Simulation summary

At the DFT (PBEsol) level, the (010) surface of TiTaNi2Si2 in Amm2 (3.9 Å film) shows a surface formation energy of 2.35 J/m². At the DFT (PBEsol) level, L10 NbIr shows an electronic DOS in a window of about ±0.4 eV centered on the Fermi energy of 0.821 states/eV per atom. According to HISS, the (001) surface of Pt4In in Imma (20.8 Å film) (remark: doubtful: it includes the strain energy of another functional's geometry) has a surface formation energy of 1.66 J/m². At the DFT (r2SCAN) level, Fe replacing Al (site 3 of 3) in Al3 In3 P5 Sb1 in #6 (1 in every 6 substituted) shows a ΔE_sub of 1.97 eV. According to r²SCAN+D3(BJ), a neutral vacant Se site in S1 Sc1 Se1 in #2 (relative to the pure elements, supercell of 36 atoms) (remark: doubtful: it includes the strain energy of another functional's geometry) has a defect formation enthalpy ΔHf of 0.37 eV. At the SCAN level, Cu2 La1 O2 Te2 Y1 in #99 shows a theoretical maximum gap around the Fermi energy of 1.444 eV and a theoretical occupied-unoccupied gap of 1.444 eV. According to evGW@r²SCAN, Ga replacing Al in Al1 H6 I1 O4 in #15 (1 in every 4 substituted) has a theoretical maximum gap around the Fermi energy of 7.702 eV and a theoretical occupied-unoccupied gap of 7.702 eV. At the DFT (PBEsol) level, the (110) surface of BaSrMgIn in F-43m (8.8 Å film) shows a vacuum work function of 2.91 eV. According to LMBJ, Si substituting for As in Cs2Sr2PAs in P4mm (25% Si) (remark: doubtful: differences from other cells or methods may come from unequal k-meshes, smearings or other settings) has a largest on-site spin moment of 0.173 Bohr magnetons. According to LAK, Ca1 Ge1 Sr1 in #129 (remark: doubtful: it includes the strain energy of another functional's geometry) has an E_f of -0.55 eV atom⁻¹. At the HLE17 level, Hf2 N8 Sc3 Ti3 in #12 shows an electronic DOS in a window of about ±0.4 eV centered on the Fermi energy of 0.415 states/eV per atom. At the vdW-DF-cx level, PbFCl-type PbFI shows an atomic volume of 26.1 A^3/atom. In the lab, it shows a volume of 26.33 Å³/atom (293 K, diffraction). At the DFT (PBEsol) level, Ge replacing Si in In1 Mg1 N3 Si1 in #9 (1 in every 8 substituted) (remark: doubtful: the cell isn't fully relaxed) shows a ΔE_sub of 2.44 eV. At the sX-LDA level, Be1 S1 Se2 Zn2(100) in #44 (film 7.6 angstroms in thickness) shows a theoretical band gap Eg of 3.17 eV. At the DFT (r2SCAN) level, Sc substituting for Y in LaYSeS in R3m (1 in 7) shows a unit-cell edge length a of 4.065 Å, a length of lattice vector c of 20.50 Å, an average distance from the dopant site to its 6 nearest neighbors of 2.755 Å and a lattice volume change on a per-atom basis of -1.013 %. At the DFT (r2SCAN) level, a neutral Ag interstitial in La2Ni3AgSi4 in P-4m2 (30-atom cell, from the pure elements) shows a defect formation enthalpy ΔHf of 1.91 eV. At the HISS level, Hg1 K2 Te2(010) in #12 (film 7.0 angstroms in thickness) shows a theoretical band gap Eg of 2.94 eV. At the DFT (r2SCAN) level, Cd4 O1 S1 Se2 in #7 shows an atomic volume of 24.4 A^3/atom. At the DFT (PBEsol) level, Gd2 Ge2 O7 in #12 shows an E_f of -2.61 eV atom⁻¹. According to DFT (PBEsol), a neutral interstitial N atom in Al1 S8 Ta4 in #119 (relative to the pure elements, supercell of 26 atoms) has a defect formation enthalpy ΔHf of 1.72 eV. According to r²SCAN+D3(BJ)-ATM, Al1 N2 Y1(010) in #33 (film 3.5 angstroms in thickness) has a theoretical band gap Eg of 1.99 eV. At the rVV10 level, Bi substituting for Te (site 1 of 3) in Ga8Te3Se4S in P1 (1 in 6) (remark: doubtful) shows a ΔE_sub of 1.21 eV. According to DFT (r2SCAN), a (100) film of Co1 Fe2 Ni2 Pd1 (around 11 Å in thickness, indices relative to the ordered structure's axes, outermost Ni exchanged for Au) has an electronic DOS in a window of about ±0.2 eV centered on the Fermi energy of 0.655 states/eV per atom, a DOS spin polarization near EF of -60.36 % and a largest on-site spin moment of 3.219 Bohr magnetons. According to r²SCAN+SOC, Hg replacing Zn in Al1 Ca5 Zn2 in #69 (1 in every 8 substituted) has an electronic DOS in a window of about ±0.4 eV centered on the Fermi energy of 0.746 states/eV per atom.